Crystal, Symmetry, Case, Functional, Remark, Result, measured
Cd1 Mo1 O6 Te1, "P-42_1m, no. 113", "+2.4% biaxial strain in (001), no Poisson relaxation", PBE+D3(BJ), without LO-TO splitting, ω_max(Γ) 933 cm⁻¹, -
Al1 Ga1 Mg1 Se4, "I-4, no. 82", pressure: 1 GPa, GGA-PBEsol, -, computed smallest valence-to-conduction band gap at the same k-point 2.258 eV, -
Hf3 S4 Se2, "P-3m1, no. 164", -, PBE+D3(BJ), -, wavenumber of the lowest-lying optical phonon at the Brillouin zone centre (negative if imaginary) 19.91 cm⁻¹, -
Mo1 Se4 W1, "P-6m2, no. 187", -, vdW-DF, -, CBM effective mass 0.55 mₑ, -
Ag3 Cu3 Sn2, "Pm, no. 6", +2% uniaxial deformation along [001], PET-OMat-S (machine-learned potential), -, strain energy per atom 0.530 meV atom⁻¹; uniaxial stress σ (positive in tension) 0.410 GPa, -
Mo1 Si6 W2, "C222, no. 21", "biaxial ε∥ = -1.2%, (100) plane", GGA-PBEsol, -, strain energy per atom 6.703 meV atom⁻¹; average of the two in-plane principal stresses (tension taken as positive) -6.781 GPa, -
Hf1 O6 Sr2 Zr1, "Fm-3m, no. 225", -, GGA-PBEsol, -, V/N 13.9 Å^3/atom, -
RuNi, R-3m, +0.75% biaxial strain in the (0001) plane, GGA-PBE, -, V/N 12.6 Å^3/atom, -
Ag1 Er1 O1 S1, "I-4m2, no. 119", -, GGA-PBE, -, V/N 18.0 Å^3/atom, -
sodium manganese(III) oxide, "P-1, no. 2", pressure: 4.5 GPa, GGA-PBEsol, -, highest spin magnetic moment among all atomic sites 3.421 μ_B, "NaMnO2 (P-1) at ambient pressure: ordered moment = 2.92 μB (for Mn, neutron powder diffraction)"
Al2 Ba3 Si2, "Immm, no. 71", -, LDA, -, mean density of states in a window of roughly ±0.2 eV centred on EF 0.562 states/eV per atom, -
Al1 N4 Sc3, "Pmmm, no. 47", "biaxial ε∥ = -0.75%, (100) plane", GGA-PBEsol, -, V/N 10.4 Å^3/atom, -
Cu1 Na1 O4 Sc2, "C2/m, no. 12", -, GGA-PBE, -, V/N 12.9 Å^3/atom, -
Si2 Ta1 Ti1, "R-3m, no. 166", -, r²SCAN, doubtful: it includes the strain energy of another functional's geometry, ΔEf -0.28 eV per atom, -
Mn1 O6 Sn1 Ti2, "R3, no. 146", -, PET-OMat-S (machine-learned potential), -, GH 31.04 GPa; Young's modulus (Voigt–Reuss–Hill average) 85.51 GPa; elastic tensor component C11 239.1 GPa; elastic tensor component C12 104.3 GPa; elastic tensor component C13 60.06 GPa; elastic tensor component C33 157.6 GPa, -
zinc telluride, -, -, AM05, doubtful, mean electronic dielectric constant ε∞ 9.140, electronic permittivity = 7.3 (optical dielectric constant)